DFT results

Compound & Space group & System & experiment & Functional & Remark & Result \\
\hline
CoNi4Si10 & Immm, orthorhombic & +3% [001] uniaxial strain & - & PW91 & - & density of electronic states g(E) within roughly 0.4 eV on either side of the Fermi level 0.248 states/eV per atom; strain energy per atom 5.783 meV atom⁻¹; axial stress under uniaxial loading (tensile positive) 4.723 GPa \\
Fe3Co10Ni & P3m1 & - & - & r2SCAN & - & density of electronic states g(E) within roughly 0.4 eV on either side of the Fermi level 0.810 states/eV per atom; near-E_F spin polarization -68.48 %; maximum local spin moment 2.728 μB \\
Ag2CuSn & P3m1, trigonal & P = 2 GPa & - & PBEsol & doubtful & density of electronic states g(E) within roughly 0.4 eV on either side of the Fermi level 0.340 states/eV per atom \\
MgMn6Sn6 & P6/mmm, hexagonal & collinear AFM, moments changing sign from one (0001) plane to the next & MgMn6Sn6 (P6/mmm): ordered moment 2.29 μB (single crystal, for Mn, 5 K, single-crystal neutron diffraction) & PBEsol & - & density of electronic states g(E) within roughly 0.4 eV on either side of the Fermi level 0.745 states/eV per atom; maximum local spin moment 2.384 μB; total energy relative to the ferromagnetically initialized calculation 34.36 meV per Mn atom \\
Al4ZrC4 & P-3m1, trigonal & P = 8 GPa & - & r2SCAN & - & density of electronic states g(E) within roughly 0.4 eV on either side of the Fermi level 0.106 states/eV per atom \\
TaNbMo2Ir4Si4 & Pm, monoclinic & -2.4% biaxial strain parallel to (001) & - & PBEsol & - & density of electronic states g(E) within roughly 0.4 eV on either side of the Fermi level 0.527 states/eV per atom; maximum local spin moment 0.005 μB; mean in-plane stress σ_∥ (positive = tensile) -11.87 GPa \\
CoNi3Si8 & Pm-3m & - & - & PBE & doubtful & density of electronic states g(E) within roughly 0.4 eV on either side of the Fermi level 0.188 states/eV per atom \\
spinel FeNi2S4 & - & -0.5% biaxial strain parallel to (110) & - & PBE & - & density of electronic states g(E) within roughly 0.4 eV on either side of the Fermi level 0.541 states/eV per atom \\
perovskite lanthanum titanium trioxide & Pnma, orthorhombic & - & - & LDA & - & density of electronic states g(E) within roughly 0.4 eV on either side of the Fermi level 0.411 states/eV per atom \\
Zr3Ti5Si8 & Pmm2 & at 2 GPa & - & vdW-DF & - & density of electronic states g(E) within roughly 0.4 eV on either side of the Fermi level 0.592 states/eV per atom \\
FePtCo6 & Cmcm, orthorhombic & - & - & PBEsol & - & density of electronic states g(E) within roughly 0.4 eV on either side of the Fermi level 1.182 states/eV per atom; near-E_F spin polarization -51.93 %; maximum local spin moment 2.588 μB \\
Zr5TiN6 & C2/m & +3% uniaxial strain along [001] & - & LDA & - & density of electronic states g(E) within roughly 0.4 eV on either side of the Fermi level 0.349 states/eV per atom; strain energy per atom 11.48 meV atom⁻¹; axial stress under uniaxial loading (tensile positive) 11.04 GPa \\